orthorhombic InAl2NP2 (space group #44), neutral missing Al atom, 30-atom cell
functional: DFT (PBEsol)
total spin moment m_s of the cell: 1 μ_B
highest spin moment of any atom: 0.201 μ_B

Y3Rh2Au3 (space group P-62m)
functional: HISS
electronic DOS in a window of about ±0.2 eV centered on the Fermi energy: 0.355 states/eV per atom

CaSnO3 (space group R-3)
functional: DFT-LDA
theoretical largest spacing between adjacent energy levels near the Fermi level: 3.029 eV
theoretical HOMO-LUMO gap: 3.029 eV
measured: band gap 4.4 eV (powder, optical absorption)

HfPtGe (space group P-62m), (10-10) surface, 5.8 Å film
functional: r2SCAN+SOC
theoretical bandgap energy: 0.00 eV

trigonal Y3PdAg2 (space group #164)
functional: HSE06 hybrid DFT
remark: doubtful: it includes the strain energy of another functional's geometry
heat of formation: -0.56 eV per atom

monoclinic MnFeAu4Pd3 (space group #8)
functional: DFT (PBEsol)
electronic DOS in a window of about ±0.4 eV centered on the Fermi energy: 0.568 states/eV per atom
spin polarisation near the Fermi level: -44.96 %
highest spin moment of any atom: 3.949 μ_B
mixing energy relative to Mn2Au4Pd3 and Fe2Au4Pd3 in the C2/m structure: -2.828 meV per atom

Ga7AlP4As4 (space group R3m), neutral As vacancy (site 1 of 4), 48-atom cell, from the pure elements
functional: DFT (PBEsol)
remark: doubtful
ΔE_f: 3.08 eV

trigonal LiBaInCl6 (space group #149), (11-20) slab, 13.1 Å film
functional: DFT (PBEsol)
surface energy: 0.19 J m-2

LuScS2Br2, Te substituting for Br (next to 2 Lu) in a sheet, 1 in 12
functional: HSE06 hybrid DFT
remark: doubtful
VBM depth below vacuum: 6.88 eV

TaNiP (space group Pnma), (010) surface, 3.6 Å film
functional: r2SCAN+rVV10
electronic DOS in a window of about ±0.2 eV centered on the Fermi energy: 0.447 states/eV per atom

rhombohedral Ga7P2As3Sb2 (space group #160)
functional: DFT (PBEsol)
elastic tensor component C33: 135.6 GPa
elastic tensor component C44: 35.03 GPa
Hill-averaged Poisson ratio: 0.256
empirical Vickers hardness estimate: 5.750 GPa

hexagonal FeAl6Ge2 (space group #189)
functional: r2SCAN+rVV10
electronic DOS in a window of about ±0.2 eV centered on the Fermi energy: 0.288 states/eV per atom

cubic Ca6Ag16N (space group #229), Hf substituting for Ca, 1 in 12
functional: PET-OMat-S (machine-learned potential)
substitution energy E_sub: 1.08 eV

rhombohedral RuIr2Co2 (space group #166), (10-11) slab, 9.1 Å film
functional: r2SCAN+rVV10
magnetic moment per atom: 1.05 Bohr magnetons per atom

rhombohedral YMo3WCu3O12 (space group #148)
functional: MACE-MPA-0 (machine-learned potential)
compression modulus: 207 GPa

Co2RhPd12 (space group C2/m)
functional: r2SCAN+rVV10
remark: doubtful: it includes the strain energy of another functional's geometry
mixing energy relative to RhPd4 and CoPd4 in the R-3m structure: -12.61 meV per atom

monoclinic CsCr5S8 (space group #12)
functional: DFT (PBEsol)
remark: not the ground state
theoretical HOMO-LUMO gap: 0.045 eV
theoretical largest spacing between adjacent energy levels near the Fermi level: 0.364 eV

tetragonal ZrAuGa2 (space group #123)
functional: DFT (PBEsol)
electronic DOS in a window of about ±0.4 eV centered on the Fermi energy: 0.380 states/eV per atom

VMoRu (space group P4/nmm), Fe substituting for V, 1 in 8
functional: DFT (PBEsol)
electronic DOS in a window of about ±0.4 eV centered on the Fermi energy: 0.822 states/eV per atom
spin polarisation near the Fermi level: 1.45 %
total spin moment m_s of the cell: 2.811 μ_B
highest spin moment of any atom: 2.223 μ_B

tetragonal La2Ir4CuP3 (space group #115), Sb substituting for P (5-fold site), 1 in 9
functional: r2SCAN+SOC
remark: doubtful: it includes the strain energy of another functional's geometry
substitution energy E_sub: 1.15 eV

hexagonal Na6AsBi (space group #187), (11-20) slab, 10.5 Å film
functional: HSE06 hybrid DFT
electron affinity: 3.00 eV

Pd5SnSi (space group P4/mmm), Zn substituting for Si, 1 in 4
functional: r2SCAN+SOC
remark: doubtful: it includes the strain energy of another functional's geometry
substitution energy E_sub: 1.55 eV

tetragonal CsRbLi2Se2 (space group #99), neutral missing Se atom (site 1 of 2), 48-atom cell
functional: HSE06 hybrid DFT
theoretical largest spacing between adjacent energy levels near the Fermi level: 2.143 eV
theoretical HOMO-LUMO gap: 1.294 eV

orthorhombic MgZn2S2Se (space group #44)
functional: r2SCAN+D3(BJ)-ATM
harmonic average of the effective mass of holes over crystal directions: 0.513 m_e